DFT results

Calculations on NiCuSn2 (Pmma, No. 51) with DFT-PBEsol yield a mass per unit volume of 8.565 g/cm^3, a mean distance to the closest neighbouring atom of 2.544 Å, a lattice parameter along the a axis of 5.021 Å, a unit-cell parameter b of 3.983 Å, a c lattice constant of 6.974 Å and a mean distance d_avg of the 8 nearest atoms from the Ni site of 2.565 Å. Calculations on spinel MgGa2O4 (Fd-3m) (+1% biaxial strain in the (001) plane) with DFT-PBE yield a mass per unit volume of 4.964 g/cm^3, a mean distance to the closest neighbouring atom of 2.003 Å, a shortest Ga nearest-neighbour distance of 2.015 Å, a largest Ga–ligand distance in the first coordination shell of 2.039 Å and a strain perpendicular to the (001) plane of -1.216 %. In experiments on unstrained MgGa2O4 (spinel, Fd-3m), the density is 5.298 g/cm³ (X-ray density). Calculations on CsGeI2Br (P4/mmm) with DFT (r2SCAN) yield a mass per unit volume of 4.516 g/cm^3, a mean distance to the closest neighbouring atom of 3.122 Å, a lattice parameter along the a axis of 5.972 Å, a c lattice constant of 5.561 Å and a mean distance d_avg of the 6 nearest atoms from the Ge site of 2.917 Å. With DFT-PBE, we obtain for Ba2YbSbO6 (Fm-3m) a mass per unit volume of 7.334 g/cm^3, a mean distance to the closest neighbouring atom of 2.232 Å, a lattice parameter along the a axis of 8.447 Å and a mean distance d_avg of the 6 nearest atoms from the Yb site of 2.203 Å. When it is measured, a = 8.368 Å (diffraction). Calculations on CdSiN2 (R3m, No. 160) with DFT-PBE yield a mass per unit volume of 5.575 g/cm^3, a mean distance to the closest neighbouring atom of 1.846 Å, a lattice parameter along the a axis of 3.169 Å, a c lattice constant of 17.31 Å and a mean distance d_avg of the 4 nearest atoms from the Cd site of 2.210 Å. With DFT-PBEsol, we obtain for Ag2HgBi (F-43m, No. 216) a mass per unit volume of 12.03 g/cm^3, a mean distance to the closest neighbouring atom of 3.037 Å, a lattice parameter along the a axis of 7.015 Å and a mean distance d_avg of the 8 nearest atoms from the Bi site of 3.037 Å. Calculations on CoSi (P63/mmc, No. 194) (started as NiAs type) with DFT-PBEsol yield a mass per unit volume of 6.007 g/cm^3, a mean distance to the closest neighbouring atom of 2.295 Å, a lattice parameter along the a axis of 3.342 Å, a c lattice constant of 4.975 Å and a minimum pair distance r_min around Co sites of 2.295 Å. Experimentally, CoSi (P213) has a density of 6.56 g/cm³ (300 K). With DFT-PBE, we obtain for Fe3O2F4 (Pmn21) (remark: not the ground state) a mass per unit volume of 4.258 g/cm^3, a mean distance to the closest neighbouring atom of 1.991 Å, a lattice parameter along the a axis of 9.306 Å, a unit-cell parameter b of 4.806 Å, a c lattice constant of 4.805 Å and a mean distance d_avg of the 6 nearest atoms from the Fe site of 2.059 Å. Calculations on CoGeTe2 (C2/m) with DFT (LDA) yield a mass per unit volume of 8.036 g/cm^3, a mean distance to the closest neighbouring atom of 2.638 Å, a lattice parameter along the a axis of 6.572 Å, a unit-cell parameter b of 3.784 Å, a c lattice constant of 6.785 Å and a ∠(a, c) of the conventional cell of 108.7 deg. With DFT (r2SCAN), we obtain for ZrAl3-type Pd3In (I4/mmm) a mass per unit volume of 11.28 g/cm^3, a mean distance to the closest neighbouring atom of 2.794 Å, a lattice parameter along the a axis of 4.086 Å, a c lattice constant of 15.30 Å and a mean distance d_avg of the 12 nearest atoms from the In site of 2.829 Å. With DFT-PBEsol, we obtain for ScGaN2 (Pmc21, No. 26) a mass per unit volume of 4.673 g/cm^3, a mean distance to the closest neighbouring atom of 1.978 Å, a lattice parameter along the a axis of 3.351 Å, a unit-cell parameter b of 5.921 Å, a c lattice constant of 5.111 Å and a mean distance d_avg of the 4 nearest atoms from the Sc site of 2.087 Å. Calculations on AuAlS2 (R3m, No. 160) with DFT-PBEsol yield a mass per unit volume of 5.554 g/cm^3, a mean distance to the closest neighbouring atom of 2.301 Å, a lattice parameter along the a axis of 4.008 Å, a c lattice constant of 18.57 Å and a mean distance d_avg of the 4 nearest atoms from the S site of 2.431 Å. With PBE+D3(BJ), we obtain for WNbS4 (P-6m2) a mass per unit volume of 6.225 g/cm^3, a mean distance to the closest neighbouring atom of 2.435 Å, a lattice parameter along the a axis of 3.225 Å, a c lattice constant of 12.00 Å and a mean distance d_avg of the 6 nearest atoms from the Nb site of 2.448 Å. Calculations on Na2TaNbO6 (Pmm2, No. 25) with DFT-PBEsol yield a mass per unit volume of 5.600 g/cm^3, a mean distance to the closest neighbouring atom of 2.063 Å, a lattice parameter along the a axis of 3.933 Å, a unit-cell parameter b of 7.866 Å, a c lattice constant of 3.986 Å and a mean distance d_avg of the 12 nearest atoms from the Na site of 2.801 Å. With DFT-PBE, we obtain for Ti2MnRu (P4/mmm, No. 123) a mass per unit volume of 7.487 g/cm^3, a mean distance to the closest neighbouring atom of 2.614 Å, a lattice parameter along the a axis of 3.031 Å, a c lattice constant of 6.078 Å and a mean distance d_avg of the 8 nearest atoms from the Ru site of 2.655 Å. Calculations on SrEu3O4 (Pm-3m, No. 221) with DFT-PBE yield a mass per unit volume of 7.617 g/cm^3, a mean distance to the closest neighbouring atom of 2.549 Å, a lattice parameter along the a axis of 5.097 Å and a mean distance d_avg of the 6 nearest atoms from the Sr site of 2.549 Å. Calculations on CaCuSe2 (P4/mmm, No. 123) with DFT-PBEsol yield a mass per unit volume of 4.903 g/cm^3, a mean distance to the closest neighbouring atom of 2.567 Å, a lattice parameter along the a axis of 4.794 Å, a c lattice constant of 3.855 Å and a mean distance d_avg of the 2 nearest atoms from the Se site of 2.397 Å. Calculations on NiMo (P4/mmm) with DFT-PBE yield a mass per unit volume of 9.719 g/cm^3, a mean distance to the closest neighbouring atom of 2.635 Å, a lattice parameter along the a axis of 2.635 Å, a c lattice constant of 3.805 Å and a mean distance d_avg of the 12 nearest atoms from the Mo site of 2.654 Å. With DFT-PBE, we obtain for Rh2O3(II)-type In2O3 a mass per unit volume of 7.229 g/cm^3, a mean distance to the closest neighbouring atom of 2.165 Å, a lattice parameter along the a axis of 8.069 Å, a unit-cell parameter b of 5.577 Å, a c lattice constant of 5.668 Å and a minimum pair distance r_min around In sites of 2.159 Å. When In2O3 (Pbcn) is measured, a = 7.929, b = 5.482, c = 5.59 Å (powder, on the paper's own axes). When In2O3 (cubic, Tl2O3 type, Ia-3) is measured, the density is 7.143 g/cm³. Calculations on PtGeSb2TeSe4 (Cm, No. 8) with DFT (r2SCAN) yield a mass per unit volume of 6.765 g/cm^3, a mean distance to the closest neighbouring atom of 2.572 Å, a lattice parameter along the a axis of 12.36 Å, a unit-cell parameter b of 5.886 Å, a c lattice constant of 8.732 Å and a ∠(a, c) of the conventional cell of 132.5 deg. Calculations on TaV2C3 (P-6m2) with DFT-PBEsol yield a mass per unit volume of 7.804 g/cm^3, a mean distance to the closest neighbouring atom of 2.019 Å, a lattice parameter along the a axis of 3.541 Å, a c lattice constant of 12.49 Å and a mean distance d_avg of the 5 nearest atoms from the V site of 2.050 Å. With PBE+D3(BJ), we obtain for HfTe2 (P-3m1, No. 164) a mass per unit volume of 8.406 g/cm^3, a mean distance to the closest neighbouring atom of 2.870 Å, a lattice parameter along the a axis of 3.883 Å, a c lattice constant of 6.561 Å and a mean distance d_avg of the 3 nearest atoms from the Te site of 2.870 Å. When HfTe2 (P-3m1) is measured, a = 3.95, c = 6.66 Å (hexagonal). Calculations on BeTiCTe (R3m, No. 160) with rev-vdW-DF2 yield a mass per unit volume of 5.260 g/cm^3, a mean distance to the closest neighbouring atom of 2.044 Å, a lattice parameter along the a axis of 3.341 Å, a c lattice constant of 19.25 Å and a mean first-shell distance at the Ti site of 1.864 Å. Calculations on AgTaO3 (Pm-3m, No. 221) with DFT-PBEsol yield a mass per unit volume of 9.041 g/cm^3, a mean distance to the closest neighbouring atom of 2.141 Å, a lattice parameter along the a axis of 3.955 Å and a mean distance d_avg of the 12 nearest atoms from the Ag site of 2.797 Å. Experimentally, AgTaO3 (perovskite type) has a density of 9.244 g/cm³ (X-ray cell volume).